Simulation summary

ordered Sn₀.₅Si₀.₅O₂ (P2₁, #4); rigid-ion Morse (force field) (remark: doubtful: it relaxed to a cell whose proportions differ from the given one's by over 8%); lowest zone-centre optic mode frequency (negative when imaginary): 104.3 cm^-1
Ti₆SeS₅ (P6̄m2, #187); PET-OMat-S (machine-learned potential); GH: 96.88 GPa; VRH Young's modulus: 234.0 GPa; single-crystal elastic constant C11: 206.9 GPa; single-crystal elastic constant C12: 59.10 GPa; single-crystal elastic constant C13: 104.9 GPa; single-crystal elastic constant C33: 286.9 GPa
BiSbTe₃, two-dimensional crystal; HSE06@PBE (remark: doubtful); valence band maximum below the vacuum level: 5.3 eV
Pd4SiGe3 (P21/m); DFT (LDA); computed energy gap: 0.0 eV
ordered W₀.₇₅Mo₀.₂₅ (P2/m, #10), uniaxial strain ∥ [100]: +0.75%; DFT-PBEsol; atomic volume: 16 Å3/atom
HfIr₃Rh₃As₄ (Amm2, #38), +2% isotropic strain within the (100) plane; DFT-PBE; density of electronic states g(E) within roughly 0.4 eV on either side of the Fermi level: 0.509 states/eV per atom; strain energy: 6.135 meV/atom; mean in-plane stress σ∥ (positive = tensile): 2.725 GPa
Ga4P3As (Cm); PET-OMAD-S (machine-learned potential); atomic volume: 21 Å3/atom
LaYC₂I₂ (Cm, #8), +2.4% isotropic strain within the (001) plane; PBE+D3(BJ); atomic volume: 27 Å3/atom
Ca₂SrP₂O₈ (R3̄m, #166); DFT-PBEsol; atomic volume: 12 Å3/atom
AuFeTe₂ (P3̄m1, #164); DFT-PBE; atomic volume: 22 Å3/atom
SnZnSeTe (Pm, #6); PET-OMat-S (machine-learned potential); lowest zone-centre optic mode frequency (negative when imaginary): 37.10 cm^-1
FeNi₃Si₂ (P3̄m1, #164), at 3 GPa; DFT-PBE; a: 3.878 Å; c-axis lattice parameter: 4.973 Å; density ρ: 7.385 g/cm^3; avg. NN distance rNN: 2.330 Å; shortest Ni–neighbor distance in the first coordination shell: 2.251 Å; distance from nickel to the furthest atom in its first coordination sphere: 2.626 Å
Fe₃Co₂Pt (P3̄m1, #164); EAM (force field); single-crystal elastic constant C44: 69.03 GPa; Poisson's ratio νH in the Hill approximation: 0.343; aggregate compressional wave velocity VP: 5.383 km s⁻¹; transverse elastic wave velocity in the polycrystal: 2.633 km s⁻¹; Debye characteristic temperature from elastic data: 390.4 K
MnInO₃ (R3, #146), at 4 GPa; DFT-r2SCAN; maximum local spin moment: 3.937 μ_B; vs lab value: MnInO3 (hexagonal manganite, P63cm) at ambient pressure: ordered moment = 3.25 μB (for Mn, 1.5 K, neutron powder diffraction)
PbGe₂SnTe₅ (P3m1, #156); DFT (LDA) (remark: doubtful: it includes the strain energy of another functional's geometry); formation enthalpy: -0.1 eV per atom
ordered Ba₀.₅Ca₀.₅ZrO₃ (Amm2, #38); DFT-r2SCAN; density ρ: 5.220 g/cm^3; avg. NN distance rNN: 2.157 Å; a: 8.293 Å; unit-cell parameter b: 5.860 Å; c-axis lattice parameter: 5.968 Å; average of the 6 shortest interatomic distances from the Zr site: 2.092 Å
β-Si3N4 (P63/m); WC; atomic volume: 11 Å3/atom; vs lab value: volume = 10.40 Å³/atom (295 K, diffraction)
TaNbC (P3m1, #156), P3m1 ordered phase, 17% dissimilar pairs; DFT-r2SCAN; atomic volume: 14 Å3/atom
ordered Ga₀.₂₅Al₀.₇₅As₀.₂₅Sb₀.₇₅ (Cm, #8); HSE06@PBE; computed Eg (direct): 1.025 eV
GaAlSb2 (P-4m2), -3% biaxial strain in the (001) plane; HSE06@PBE; computed Eg (direct): 1.094 eV
ordered Ga₀.₂Al₀.₈Sb (I4̄, #82); DFT-PBE; formation enthalpy: -0.2 eV per atom
Sn3S5Se (P3m1); PBE+D3(BJ) (remark: doubtful); ⟨ε∞⟩: 8.774; static refractive index n(0) averaged over directions: 2.962
MgZn₂Se₃ (Imm2, #44); DFT-r2SCAN; effective mass of electrons: 0.16 m_e
CsGeBr₂I (Amm2, #38); PET-MAD-S 1.6 (machine-learned potential); atomic volume: 39 Å3/atom